Computed values

rSCAN run on CdGeN2 [P3m1, No. 156] finished: electronic DOS in a window of about ±0.2 eV centered on the Fermi energy = 0.113 states/eV per atom
PBE+D3(BJ) run on MoNbS8W2 [Pmm2, No. 25], +2% isotropic strain within the (010) plane finished: cell volume per atom = 18.2 Å^3/atom
DFT (PBEsol) run on Al4MgO8Zn [F-43m, No. 216] finished: effective mass of electrons = 0.36 mₑ
MACE-MPA-0 (machine-learned potential) run on Mg2O6PbZr [Fm-3m, No. 225] finished: lowest zone-center optical phonon frequency (negative if imaginary) = -297.2 1/cm
RPBE run on Sb2SnTe4 [I-4m2, No. 119], -3% [001] uniaxial strain finished: theoretical E_gap = 0.00 eV
revPBE run on AlNi [Amm2, No. 38], initial symmetry Pm finished: electronic DOS in a window of about ±0.2 eV centered on the Fermi energy = 0.525 states/eV per atom, total-energy difference E − E_Amm2 = 0.47 meV/atom
DFT (PBEsol) run on Ge2O8SiSn [P3m1, No. 156] finished: lowest zone-center optical phonon frequency (negative if imaginary) = -141.3 1/cm
DFT-LDA run on Al3GaO8Zn2 [Cm, No. 8], -1.5% isotropic strain within the (010) plane finished: effective mass of electrons = 0.33 mₑ
DFT (PBEsol) run on AsBGaSb [Immm, No. 71] finished: electronic DOS in a window of about ±0.2 eV centered on the Fermi energy = 0.413 states/eV per atom, mean Fermi velocity ⟨vF⟩ = 9.430 10⁵ m/s
DFT (PBE) run on GaO4ScZn [R3m, No. 160] finished: lattice parameter along the a axis = 3.313 Å, cell length c = 25.87 Å, D_calc = 4.946 g/cm³, average distance from each atom to its closest neighbor = 1.990 Å, d_min(Zn–first shell) = 1.981 Å, distance from Zn to its farthest first-shell neighbor = 2.016 Å
rigid-ion Morse (force field) run on Ba3O9SnTi2 [P4/mmm, No. 123] (remark: without LO-TO splitting) finished: ω_max(Γ) = 705 1/cm
r2SCAN+rVV10 run on 1T-TaS2 [P-3m1] finished: cell volume per atom = 19.5 Å^3/atom [expt.: TaS2 (Fmm2): volume 35.06 Å³/atom (diffraction)]
HSE06 hybrid DFT run on BrCa2ClH2 [P4mm, No. 99], -1% isotropic strain within the (001) plane finished: theoretical E_gap = 5.17 eV
DFT (PBE) run on ordered Hf0.25Zr0.75O2 [I4/mmm, No. 139] finished: effective mass of electrons = 0.87 mₑ
MACE-MPA-0 (machine-learned potential) run on CLi [Immm, No. 71], +3% isotropic strain within the (001) plane finished: E(ε) − E(0) = 8.692 meV/atom, mean in-plane stress (negative in compression) = 3.602 GPa
MACE-MPA-0 (machine-learned potential) run on Pb2RuNbO6 [P4/mmm] finished: lowest zone-center optical phonon frequency (negative if imaginary) = -96.11 1/cm